First-principles data

silver zinc indium telluride AgZn2InTe4 (I-42m); r²SCAN; r2SCAN phonon thermal conductivity in the a direction at 300 K from Boltzmann transport theory: 3.85 W/m·K; r2SCAN lattice thermal conductivity κL in the b direction at 300 K from the phonon Boltzmann equation: 3.85 W/m·K; lattice thermal conductivity κL in the c direction at 300 K from the phonon BTE with the r2SCAN functional: 3.58 W/m·K; Λ at κ_cum/κL = 0.5 (r2SCAN phonon BTE, 300 K): 112.9 nm; isotropic average of the lattice thermal conductivity tensor at 300 K without isotopic disorder (phonon Boltzmann equation, r2SCAN meta-GGA): 3.79 W/m·K; four-phonon scattering fraction for heat-carrying modes at 300 K from the Boltzmann transport equation with r2SCAN: 22.0 %
Ag2HgSiTe4 (I-4); r2SCAN+rVV10; r2SCAN phonon thermal conductivity in the a direction at 300 K from Boltzmann transport theory: 0.38 W/m·K; r2SCAN lattice thermal conductivity κL in the b direction at 300 K from the phonon Boltzmann equation: 0.38 W/m·K; lattice thermal conductivity κL in the c direction at 300 K from the phonon BTE with the r2SCAN functional: 0.32 W/m·K; Λ at κ_cum/κL = 0.5 (r2SCAN phonon BTE, 300 K): 4.3 nm; isotropic average of the lattice thermal conductivity tensor at 300 K without isotopic disorder (phonon Boltzmann equation, r2SCAN meta-GGA): 0.36 W/m·K; four-phonon scattering fraction for heat-carrying modes at 300 K from the Boltzmann transport equation with r2SCAN: 39.1 %
indium gallium arsenide InGa2As3 (Cc); r2SCAN+rVV10; r2SCAN phonon thermal conductivity in the a direction at 300 K from Boltzmann transport theory: 17.93 W/m·K; r2SCAN lattice thermal conductivity κL in the b direction at 300 K from the phonon Boltzmann equation: 16.05 W/m·K; lattice thermal conductivity κL in the c direction at 300 K from the phonon BTE with the r2SCAN functional: 16.58 W/m·K; Λ at κ_cum/κL = 0.5 (r2SCAN phonon BTE, 300 K): 270.6 nm; isotropic average of the lattice thermal conductivity tensor at 300 K without isotopic disorder (phonon Boltzmann equation, r2SCAN meta-GGA): 16.97 W/m·K; four-phonon scattering fraction for heat-carrying modes at 300 K from the Boltzmann transport equation with r2SCAN: 9.7 %
ordered Sr0.5Ca0.5P (P-62m); r²SCAN; r2SCAN phonon thermal conductivity in the a direction at 300 K from Boltzmann transport theory: 5.10 W/m·K; r2SCAN lattice thermal conductivity κL in the b direction at 300 K from the phonon Boltzmann equation: 5.10 W/m·K; lattice thermal conductivity κL in the c direction at 300 K from the phonon BTE with the r2SCAN functional: 5.54 W/m·K; Λ at κ_cum/κL = 0.5 (r2SCAN phonon BTE, 300 K): 34.4 nm; isotropic average of the lattice thermal conductivity tensor at 300 K without isotopic disorder (phonon Boltzmann equation, r2SCAN meta-GGA): 5.30 W/m·K; four-phonon scattering fraction for heat-carrying modes at 300 K from the Boltzmann transport equation with r2SCAN: 5.0 %
magnesium zirconium oxide MgZr2O5 (Cmcm); r²SCAN; r2SCAN phonon thermal conductivity in the a direction at 300 K from Boltzmann transport theory: 10.25 W/m·K; r2SCAN lattice thermal conductivity κL in the b direction at 300 K from the phonon Boltzmann equation: 8.14 W/m·K; lattice thermal conductivity κL in the c direction at 300 K from the phonon BTE with the r2SCAN functional: 10.02 W/m·K; Λ at κ_cum/κL = 0.5 (r2SCAN phonon BTE, 300 K): 72.5 nm; isotropic average of the lattice thermal conductivity tensor at 300 K without isotopic disorder (phonon Boltzmann equation, r2SCAN meta-GGA): 9.53 W/m·K; four-phonon scattering fraction for heat-carrying modes at 300 K from the Boltzmann transport equation with r2SCAN: 8.3 %
hexagonal perovskite Ba5Ta4O15; r²SCAN; r2SCAN phonon thermal conductivity in the a direction at 300 K from Boltzmann transport theory: 3.87 W/m·K; r2SCAN lattice thermal conductivity κL in the b direction at 300 K from the phonon Boltzmann equation: 3.87 W/m·K; lattice thermal conductivity κL in the c direction at 300 K from the phonon BTE with the r2SCAN functional: 2.36 W/m·K; Λ at κ_cum/κL = 0.5 (r2SCAN phonon BTE, 300 K): 14.4 nm; isotropic average of the lattice thermal conductivity tensor at 300 K without isotopic disorder (phonon Boltzmann equation, r2SCAN meta-GGA): 3.38 W/m·K; four-phonon scattering fraction for heat-carrying modes at 300 K from the Boltzmann transport equation with r2SCAN: 8.6 %
Ga4SiSb2Te (I-42m); r2SCAN+rVV10; r2SCAN phonon thermal conductivity in the a direction at 300 K from Boltzmann transport theory: 13.93 W/m·K; r2SCAN lattice thermal conductivity κL in the b direction at 300 K from the phonon Boltzmann equation: 13.93 W/m·K; lattice thermal conductivity κL in the c direction at 300 K from the phonon BTE with the r2SCAN functional: 11.93 W/m·K; Λ at κ_cum/κL = 0.5 (r2SCAN phonon BTE, 300 K): 128.5 nm; isotropic average of the lattice thermal conductivity tensor at 300 K without isotopic disorder (phonon Boltzmann equation, r2SCAN meta-GGA): 13.60 W/m·K; four-phonon scattering fraction for heat-carrying modes at 300 K from the Boltzmann transport equation with r2SCAN: 11.9 %
PtAsP (P2_13); r2SCAN+rVV10; r2SCAN phonon thermal conductivity in the a direction at 300 K from Boltzmann transport theory: 49.42 W/m·K; r2SCAN lattice thermal conductivity κL in the b direction at 300 K from the phonon Boltzmann equation: 49.42 W/m·K; lattice thermal conductivity κL in the c direction at 300 K from the phonon BTE with the r2SCAN functional: 49.42 W/m·K; Λ at κ_cum/κL = 0.5 (r2SCAN phonon BTE, 300 K): 270.4 nm; isotropic average of the lattice thermal conductivity tensor at 300 K without isotopic disorder (phonon Boltzmann equation, r2SCAN meta-GGA): 50.13 W/m·K; four-phonon scattering fraction for heat-carrying modes at 300 K from the Boltzmann transport equation with r2SCAN: 3.0 %
CIPS (CuInP2S6) (Cc); r2SCAN+rVV10; r2SCAN phonon thermal conductivity in the a direction at 300 K from Boltzmann transport theory: 3.80 W/m·K; r2SCAN lattice thermal conductivity κL in the b direction at 300 K from the phonon Boltzmann equation: 3.75 W/m·K; lattice thermal conductivity κL in the c direction at 300 K from the phonon BTE with the r2SCAN functional: 0.63 W/m·K; Λ at κ_cum/κL = 0.5 (r2SCAN phonon BTE, 300 K): 59.0 nm; isotropic average of the lattice thermal conductivity tensor at 300 K without isotopic disorder (phonon Boltzmann equation, r2SCAN meta-GGA): 2.71 W/m·K; four-phonon scattering fraction for heat-carrying modes at 300 K from the Boltzmann transport equation with r2SCAN: 14.6 %
ordered ZnTe0.5Se0.5 (P-4m2); r²SCAN; r2SCAN phonon thermal conductivity in the a direction at 300 K from Boltzmann transport theory: 12.91 W/m·K; r2SCAN lattice thermal conductivity κL in the b direction at 300 K from the phonon Boltzmann equation: 12.91 W/m·K; lattice thermal conductivity κL in the c direction at 300 K from the phonon BTE with the r2SCAN functional: 11.79 W/m·K; Λ at κ_cum/κL = 0.5 (r2SCAN phonon BTE, 300 K): 124.2 nm; isotropic average of the lattice thermal conductivity tensor at 300 K without isotopic disorder (phonon Boltzmann equation, r2SCAN meta-GGA): 13.05 W/m·K; four-phonon scattering fraction for heat-carrying modes at 300 K from the Boltzmann transport equation with r2SCAN: 16.5 %
silver zinc gallium selenide AgZn2GaSe4 (I-42m); r²SCAN; r2SCAN phonon thermal conductivity in the a direction at 300 K from Boltzmann transport theory: 3.22 W/m·K; r2SCAN lattice thermal conductivity κL in the b direction at 300 K from the phonon Boltzmann equation: 3.22 W/m·K; lattice thermal conductivity κL in the c direction at 300 K from the phonon BTE with the r2SCAN functional: 3.09 W/m·K; Λ at κ_cum/κL = 0.5 (r2SCAN phonon BTE, 300 K): 72.9 nm; isotropic average of the lattice thermal conductivity tensor at 300 K without isotopic disorder (phonon Boltzmann equation, r2SCAN meta-GGA): 3.22 W/m·K; four-phonon scattering fraction for heat-carrying modes at 300 K from the Boltzmann transport equation with r2SCAN: 19.8 %
zinc-blende ZnS (F-43m); r²SCAN; r2SCAN phonon thermal conductivity in the a direction at 300 K from Boltzmann transport theory: 36.06 W/m·K; r2SCAN lattice thermal conductivity κL in the b direction at 300 K from the phonon Boltzmann equation: 36.06 W/m·K; lattice thermal conductivity κL in the c direction at 300 K from the phonon BTE with the r2SCAN functional: 36.06 W/m·K; Λ at κ_cum/κL = 0.5 (r2SCAN phonon BTE, 300 K): 289.8 nm; isotropic average of the lattice thermal conductivity tensor at 300 K without isotopic disorder (phonon Boltzmann equation, r2SCAN meta-GGA): 40.58 W/m·K; four-phonon scattering fraction for heat-carrying modes at 300 K from the Boltzmann transport equation with r2SCAN: 18.6 %; vs experimental value: thermal conductivity = 27 W/(m K) (m-ZnS grade)
Ruddlesden–Popper Sr3Ti2O7 (I4/mmm); r²SCAN; r2SCAN phonon thermal conductivity in the a direction at 300 K from Boltzmann transport theory: 5.73 W/m·K; r2SCAN lattice thermal conductivity κL in the b direction at 300 K from the phonon Boltzmann equation: 5.73 W/m·K; lattice thermal conductivity κL in the c direction at 300 K from the phonon BTE with the r2SCAN functional: 2.93 W/m·K; Λ at κ_cum/κL = 0.5 (r2SCAN phonon BTE, 300 K): 3.3 nm; isotropic average of the lattice thermal conductivity tensor at 300 K without isotopic disorder (phonon Boltzmann equation, r2SCAN meta-GGA): 4.80 W/m·K; four-phonon scattering fraction for heat-carrying modes at 300 K from the Boltzmann transport equation with r2SCAN: 13.5 %
YTeBr (Pmmn); r2SCAN+rVV10; r2SCAN phonon thermal conductivity in the a direction at 300 K from Boltzmann transport theory: 6.00 W/m·K; r2SCAN lattice thermal conductivity κL in the b direction at 300 K from the phonon Boltzmann equation: 5.42 W/m·K; lattice thermal conductivity κL in the c direction at 300 K from the phonon BTE with the r2SCAN functional: 0.89 W/m·K; Λ at κ_cum/κL = 0.5 (r2SCAN phonon BTE, 300 K): 24.0 nm; isotropic average of the lattice thermal conductivity tensor at 300 K without isotopic disorder (phonon Boltzmann equation, r2SCAN meta-GGA): 4.13 W/m·K; four-phonon scattering fraction for heat-carrying modes at 300 K from the Boltzmann transport equation with r2SCAN: 19.0 %
Sc2Si2O7 (P21/c); r²SCAN; r2SCAN phonon thermal conductivity in the a direction at 300 K from Boltzmann transport theory: 7.98 W/m·K; r2SCAN lattice thermal conductivity κL in the b direction at 300 K from the phonon Boltzmann equation: 7.55 W/m·K; lattice thermal conductivity κL in the c direction at 300 K from the phonon BTE with the r2SCAN functional: 8.22 W/m·K; Λ at κ_cum/κL = 0.5 (r2SCAN phonon BTE, 300 K): 48.4 nm; isotropic average of the lattice thermal conductivity tensor at 300 K without isotopic disorder (phonon Boltzmann equation, r2SCAN meta-GGA): 7.98 W/m·K; four-phonon scattering fraction for heat-carrying modes at 300 K from the Boltzmann transport equation with r2SCAN: 9.0 %; vs experimental value: Sc2Si2O7 (C2/m): thermal conductivity = 9.3 W/(m K) (polycrystal, 295 K, steady-state thermoreflectance)
antiperovskite Sr3GeO (Pnma); r²SCAN; r2SCAN phonon thermal conductivity in the a direction at 300 K from Boltzmann transport theory: 1.94 W/m·K; r2SCAN lattice thermal conductivity κL in the b direction at 300 K from the phonon Boltzmann equation: 2.00 W/m·K; lattice thermal conductivity κL in the c direction at 300 K from the phonon BTE with the r2SCAN functional: 2.10 W/m·K; Λ at κ_cum/κL = 0.5 (r2SCAN phonon BTE, 300 K): 9.7 nm; isotropic average of the lattice thermal conductivity tensor at 300 K without isotopic disorder (phonon Boltzmann equation, r2SCAN meta-GGA): 2.03 W/m·K; four-phonon scattering fraction for heat-carrying modes at 300 K from the Boltzmann transport equation with r2SCAN: 11.9 %
potassium lithium zinc oxide KLiZnO2 (C2/m); r²SCAN; r2SCAN phonon thermal conductivity in the a direction at 300 K from Boltzmann transport theory: 3.29 W/m·K; r2SCAN lattice thermal conductivity κL in the b direction at 300 K from the phonon Boltzmann equation: 6.26 W/m·K; lattice thermal conductivity κL in the c direction at 300 K from the phonon BTE with the r2SCAN functional: 2.87 W/m·K; Λ at κ_cum/κL = 0.5 (r2SCAN phonon BTE, 300 K): 14.8 nm; isotropic average of the lattice thermal conductivity tensor at 300 K without isotopic disorder (phonon Boltzmann equation, r2SCAN meta-GGA): 4.04 W/m·K; four-phonon scattering fraction for heat-carrying modes at 300 K from the Boltzmann transport equation with r2SCAN: 13.0 %
Ga4SnSb2Se (I-42m); r²SCAN; r2SCAN phonon thermal conductivity in the a direction at 300 K from Boltzmann transport theory: 10.34 W/m·K; r2SCAN lattice thermal conductivity κL in the b direction at 300 K from the phonon Boltzmann equation: 10.34 W/m·K; lattice thermal conductivity κL in the c direction at 300 K from the phonon BTE with the r2SCAN functional: 8.70 W/m·K; Λ at κ_cum/κL = 0.5 (r2SCAN phonon BTE, 300 K): 129.6 nm; isotropic average of the lattice thermal conductivity tensor at 300 K without isotopic disorder (phonon Boltzmann equation, r2SCAN meta-GGA): 9.97 W/m·K; four-phonon scattering fraction for heat-carrying modes at 300 K from the Boltzmann transport equation with r2SCAN: 11.6 %
In2Ge2O7 (Fd-3m); r²SCAN; r2SCAN phonon thermal conductivity in the a direction at 300 K from Boltzmann transport theory: 2.54 W/m·K; r2SCAN lattice thermal conductivity κL in the b direction at 300 K from the phonon Boltzmann equation: 2.54 W/m·K; lattice thermal conductivity κL in the c direction at 300 K from the phonon BTE with the r2SCAN functional: 2.54 W/m·K; Λ at κ_cum/κL = 0.5 (r2SCAN phonon BTE, 300 K): 4.3 nm; isotropic average of the lattice thermal conductivity tensor at 300 K without isotopic disorder (phonon Boltzmann equation, r2SCAN meta-GGA): 2.55 W/m·K; four-phonon scattering fraction for heat-carrying modes at 300 K from the Boltzmann transport equation with r2SCAN: 22.4 %
ZnInPSe (R3m); r²SCAN; r2SCAN phonon thermal conductivity in the a direction at 300 K from Boltzmann transport theory: 15.50 W/m·K; r2SCAN lattice thermal conductivity κL in the b direction at 300 K from the phonon Boltzmann equation: 15.50 W/m·K; lattice thermal conductivity κL in the c direction at 300 K from the phonon BTE with the r2SCAN functional: 13.44 W/m·K; Λ at κ_cum/κL = 0.5 (r2SCAN phonon BTE, 300 K): 106.9 nm; isotropic average of the lattice thermal conductivity tensor at 300 K without isotopic disorder (phonon Boltzmann equation, r2SCAN meta-GGA): 15.41 W/m·K; four-phonon scattering fraction for heat-carrying modes at 300 K from the Boltzmann transport equation with r2SCAN: 16.5 %
chalcopyrite CdSiAs2 (I-42d); r²SCAN; r2SCAN phonon thermal conductivity in the a direction at 300 K from Boltzmann transport theory: 7.99 W/m·K; r2SCAN lattice thermal conductivity κL in the b direction at 300 K from the phonon Boltzmann equation: 7.99 W/m·K; lattice thermal conductivity κL in the c direction at 300 K from the phonon BTE with the r2SCAN functional: 7.15 W/m·K; Λ at κ_cum/κL = 0.5 (r2SCAN phonon BTE, 300 K): 244.2 nm; isotropic average of the lattice thermal conductivity tensor at 300 K without isotopic disorder (phonon Boltzmann equation, r2SCAN meta-GGA): 7.82 W/m·K; four-phonon scattering fraction for heat-carrying modes at 300 K from the Boltzmann transport equation with r2SCAN: 13.0 %
barium thorium selenide Ba3ThSe7 (Imm2); r2SCAN+rVV10; r2SCAN phonon thermal conductivity in the a direction at 300 K from Boltzmann transport theory: 1.76 W/m·K; r2SCAN lattice thermal conductivity κL in the b direction at 300 K from the phonon Boltzmann equation: 1.44 W/m·K; lattice thermal conductivity κL in the c direction at 300 K from the phonon BTE with the r2SCAN functional: 1.32 W/m·K; Λ at κ_cum/κL = 0.5 (r2SCAN phonon BTE, 300 K): 23.1 nm; isotropic average of the lattice thermal conductivity tensor at 300 K without isotopic disorder (phonon Boltzmann equation, r2SCAN meta-GGA): 1.52 W/m·K; four-phonon scattering fraction for heat-carrying modes at 300 K from the Boltzmann transport equation with r2SCAN: 7.0 %
cadmium beryllium oxide Cd2BeO3 (Cmc2_1); r²SCAN; r2SCAN phonon thermal conductivity in the a direction at 300 K from Boltzmann transport theory: 4.93 W/m·K; r2SCAN lattice thermal conductivity κL in the b direction at 300 K from the phonon Boltzmann equation: 5.62 W/m·K; lattice thermal conductivity κL in the c direction at 300 K from the phonon BTE with the r2SCAN functional: 6.09 W/m·K; Λ at κ_cum/κL = 0.5 (r2SCAN phonon BTE, 300 K): 69.1 nm; isotropic average of the lattice thermal conductivity tensor at 300 K without isotopic disorder (phonon Boltzmann equation, r2SCAN meta-GGA): 5.61 W/m·K; four-phonon scattering fraction for heat-carrying modes at 300 K from the Boltzmann transport equation with r2SCAN: 15.4 %
thallium actinium oxide TlAc3O6 (Cmc2_1); r²SCAN; r2SCAN phonon thermal conductivity in the a direction at 300 K from Boltzmann transport theory: 2.45 W/m·K; r2SCAN lattice thermal conductivity κL in the b direction at 300 K from the phonon Boltzmann equation: 2.42 W/m·K; lattice thermal conductivity κL in the c direction at 300 K from the phonon BTE with the r2SCAN functional: 3.71 W/m·K; Λ at κ_cum/κL = 0.5 (r2SCAN phonon BTE, 300 K): 53.2 nm; isotropic average of the lattice thermal conductivity tensor at 300 K without isotopic disorder (phonon Boltzmann equation, r2SCAN meta-GGA): 2.86 W/m·K; four-phonon scattering fraction for heat-carrying modes at 300 K from the Boltzmann transport equation with r2SCAN: 6.6 %
strontium zinc molybdenum oxide Sr2ZnMoO6 (I4/m); r²SCAN; r2SCAN phonon thermal conductivity in the a direction at 300 K from Boltzmann transport theory: 1.63 W/m·K; r2SCAN lattice thermal conductivity κL in the b direction at 300 K from the phonon Boltzmann equation: 1.63 W/m·K; lattice thermal conductivity κL in the c direction at 300 K from the phonon BTE with the r2SCAN functional: 1.94 W/m·K; Λ at κ_cum/κL = 0.5 (r2SCAN phonon BTE, 300 K): 1.3 nm; isotropic average of the lattice thermal conductivity tensor at 300 K without isotopic disorder (phonon Boltzmann equation, r2SCAN meta-GGA): 1.74 W/m·K; four-phonon scattering fraction for heat-carrying modes at 300 K from the Boltzmann transport equation with r2SCAN: 20.5 %
Cu2MgSiTe4 (I-42m); r²SCAN; r2SCAN phonon thermal conductivity in the a direction at 300 K from Boltzmann transport theory: 6.61 W/m·K; r2SCAN lattice thermal conductivity κL in the b direction at 300 K from the phonon Boltzmann equation: 6.61 W/m·K; lattice thermal conductivity κL in the c direction at 300 K from the phonon BTE with the r2SCAN functional: 5.26 W/m·K; Λ at κ_cum/κL = 0.5 (r2SCAN phonon BTE, 300 K): 111.1 nm; isotropic average of the lattice thermal conductivity tensor at 300 K without isotopic disorder (phonon Boltzmann equation, r2SCAN meta-GGA): 6.29 W/m·K; four-phonon scattering fraction for heat-carrying modes at 300 K from the Boltzmann transport equation with r2SCAN: 17.0 %
rocksalt PbTe; r2SCAN+rVV10; r2SCAN phonon thermal conductivity in the a direction at 300 K from Boltzmann transport theory: 1.86 W/m·K; r2SCAN lattice thermal conductivity κL in the b direction at 300 K from the phonon Boltzmann equation: 1.86 W/m·K; lattice thermal conductivity κL in the c direction at 300 K from the phonon BTE with the r2SCAN functional: 1.86 W/m·K; Λ at κ_cum/κL = 0.5 (r2SCAN phonon BTE, 300 K): 5.3 nm; isotropic average of the lattice thermal conductivity tensor at 300 K without isotopic disorder (phonon Boltzmann equation, r2SCAN meta-GGA): 1.87 W/m·K; four-phonon scattering fraction for heat-carrying modes at 300 K from the Boltzmann transport equation with r2SCAN: 20.0 %; vs experimental value: thermal conductivity = 2.3 W/(m K) (300 K, lattice part), thermal conductivity = 2.3 W/(m K) (NaCl type, 298 K, approximate)
K3SbSe4 (R3c); r2SCAN+rVV10; r2SCAN phonon thermal conductivity in the a direction at 300 K from Boltzmann transport theory: 0.35 W/m·K; r2SCAN lattice thermal conductivity κL in the b direction at 300 K from the phonon Boltzmann equation: 0.35 W/m·K; lattice thermal conductivity κL in the c direction at 300 K from the phonon BTE with the r2SCAN functional: 0.32 W/m·K; Λ at κ_cum/κL = 0.5 (r2SCAN phonon BTE, 300 K): 1.7 nm; isotropic average of the lattice thermal conductivity tensor at 300 K without isotopic disorder (phonon Boltzmann equation, r2SCAN meta-GGA): 0.34 W/m·K; four-phonon scattering fraction for heat-carrying modes at 300 K from the Boltzmann transport equation with r2SCAN: 31.2 %
ordered Cd0.2Zn0.8Se (I-4m2); r2SCAN+rVV10; r2SCAN phonon thermal conductivity in the a direction at 300 K from Boltzmann transport theory: 8.13 W/m·K; r2SCAN lattice thermal conductivity κL in the b direction at 300 K from the phonon Boltzmann equation: 8.13 W/m·K; lattice thermal conductivity κL in the c direction at 300 K from the phonon BTE with the r2SCAN functional: 5.03 W/m·K; Λ at κ_cum/κL = 0.5 (r2SCAN phonon BTE, 300 K): 78.9 nm; isotropic average of the lattice thermal conductivity tensor at 300 K without isotopic disorder (phonon Boltzmann equation, r2SCAN meta-GGA): 7.30 W/m·K; four-phonon scattering fraction for heat-carrying modes at 300 K from the Boltzmann transport equation with r2SCAN: 19.6 %
calcium lead selenide Ca3PbSe4 (Pmmm); r²SCAN; r2SCAN phonon thermal conductivity in the a direction at 300 K from Boltzmann transport theory: 3.76 W/m·K; r2SCAN lattice thermal conductivity κL in the b direction at 300 K from the phonon Boltzmann equation: 4.74 W/m·K; lattice thermal conductivity κL in the c direction at 300 K from the phonon BTE with the r2SCAN functional: 3.22 W/m·K; Λ at κ_cum/κL = 0.5 (r2SCAN phonon BTE, 300 K): 28.3 nm; isotropic average of the lattice thermal conductivity tensor at 300 K without isotopic disorder (phonon Boltzmann equation, r2SCAN meta-GGA): 3.99 W/m·K; four-phonon scattering fraction for heat-carrying modes at 300 K from the Boltzmann transport equation with r2SCAN: 12.0 %
ordered CuGaTe0.5S1.5 (C2); r²SCAN; r2SCAN phonon thermal conductivity in the a direction at 300 K from Boltzmann transport theory: 8.46 W/m·K; r2SCAN lattice thermal conductivity κL in the b direction at 300 K from the phonon Boltzmann equation: 6.90 W/m·K; lattice thermal conductivity κL in the c direction at 300 K from the phonon BTE with the r2SCAN functional: 8.17 W/m·K; Λ at κ_cum/κL = 0.5 (r2SCAN phonon BTE, 300 K): 187.1 nm; isotropic average of the lattice thermal conductivity tensor at 300 K without isotopic disorder (phonon Boltzmann equation, r2SCAN meta-GGA): 7.95 W/m·K; four-phonon scattering fraction for heat-carrying modes at 300 K from the Boltzmann transport equation with r2SCAN: 11.9 %
ordered Mg0.25Zn0.75Te (I-42m); r2SCAN+rVV10; r2SCAN phonon thermal conductivity in the a direction at 300 K from Boltzmann transport theory: 13.15 W/m·K; r2SCAN lattice thermal conductivity κL in the b direction at 300 K from the phonon Boltzmann equation: 13.15 W/m·K; lattice thermal conductivity κL in the c direction at 300 K from the phonon BTE with the r2SCAN functional: 12.75 W/m·K; Λ at κ_cum/κL = 0.5 (r2SCAN phonon BTE, 300 K): 403.4 nm; isotropic average of the lattice thermal conductivity tensor at 300 K without isotopic disorder (phonon Boltzmann equation, r2SCAN meta-GGA): 13.41 W/m·K; r2SCAN+rVV10 four-phonon scattering fraction for heat-carrying modes at 300 K: 20.8 %